{"formula": "GeSi3", "sg": "R3m", "case": "(11-20) surface, 5.8 Å film, hydrogen-capped", "xc": "DFT-PBEsol", "EA [eV]": 3.4}
{"formula": "(11-20) w-boron nitride surface", "case": "d_slab = 6.4 Å", "xc": "HSE06@PBE", "EA [eV]": 2.3, "experiment": "BN (cubic, F-43m): electron affinity = -0.3 eV"}
{"formula": "hexagonal close-packed silver", "xc": "DFT-PBEsol", "lattice parameter a [Å]": 2.849, "length of lattice vector c [Å]": 4.738, "density ρ [g cm⁻³]": 10.76, "nearest-neighbor distance averaged over all atoms [Å]": 2.849, "shortest interatomic contact [Å]": 2.849, "experiment": "a = 2.93, c = 4.79 Å (diffraction); Ag (Fm-3m): density = 10.5 g/cm³ (pure)"}
{"formula": "monoclinic Al2Ga4N4PSb", "sg": "Cm, monoclinic", "xc": "MACE-MPA-0 (machine-learned potential)", "Debye characteristic temperature from elastic data [K]": 330.4}
{"formula": "TlGaTe2", "sg": "I4/mcm", "case": "(100) surface, 12.5 Å film", "xc": "DFT-PBEsol", "EA [eV]": 4.6}
{"formula": "Cs2Pb2IBr5", "sg": "I4/mmm", "xc": "DFT-PBE", "computed bandgap [eV]": 1.7}
{"formula": "TiVO4", "sg": "P21", "xc": "DFT-PBEsol", "net magnetization [μ_B/atom]": 0.2}
{"formula": "orthorhombic RhGe (rhodium germanide)", "sg": "Pnma, orthorhombic", "case": "(001) face, d_slab = 6.5 Å", "xc": "DFT-PBE", "E_vac − EF [eV]": 4.6}
{"formula": "monoclinic Al2GaN3", "sg": "Cm, monoclinic", "case": "neutral N vacancy defect (Vac_N) (site 6 of 6), cell size N_atoms = 24", "xc": "DFT-r2SCAN", "remark": "doubtful: the moment doesn't fit the electron count, so bands are partly filled on this k-mesh", "M_tot per cell [Bohr magnetons]": 0.625, "largest single-site spin moment (m_max) [Bohr magnetons]": 0.076}
{"formula": "trigonal HfSeTe", "sg": "P3m1, trigonal", "case": "2D sheet, 2L", "xc": "PBE+D3(BJ)", "E_vac − EF [eV]": 4.9}
{"formula": "argutite (germania)", "case": "neutral O vacancy defect (Vac_O), O-rich limit, 24-atom supercell", "xc": "RPBE", "remark": "doubtful: it includes the strain energy of another functional's geometry", "ΔEf [eV]": 3.7}
{"formula": "orthorhombic HfN3Ti2", "sg": "Immm, orthorhombic", "xc": "PET-MAD-S 1.6 (machine-learned potential)", "heat of formation [eV atom⁻¹]": -2.0}
{"formula": "trigonal S4Se2Sn3", "sg": "P-3m1, trigonal", "case": "P dopant on a Se site (P_Se), on 1 of 8 sublattice sites", "xc": "DFT (LDA)", "remark": "doubtful: the moment doesn't fit the electron count, so bands are partly filled on this k-mesh", "computed largest gap near EF [eV]": 0.352, "computed highest occupied to lowest unoccupied eigenvalue gap [eV]": 0.000}
{"formula": "(11-20) trigonal HfN3NbZr surface", "sg": "P3m1, trigonal", "case": "d_slab = 6.3 Å", "xc": "DFT-PBEsol", "E_vac − EF [eV]": 3.2}
{"formula": "orthorhombic MnSeO3 (manganese selenite)", "sg": "Pnma, orthorhombic", "case": "(100) face, d_slab = 6.0 Å", "xc": "DFT (LDA)", "remark": "not the ground state", "largest single-site spin moment (m_max) [Bohr magnetons]": 4.785}
{"formula": "rock-salt HfN", "sg": "Fm-3m", "xc": "DFT-PBE", "lattice parameter a [Å]": 4.549, "density ρ [g cm⁻³]": 13.58, "nearest-neighbor distance averaged over all atoms [Å]": 2.274, "shortest interatomic contact [Å]": 2.274, "experiment": "a = 4.52 Å (experimental value quoted from Structure Reports), density = 13.84 g/cm³ (fcc, theoretical density)"}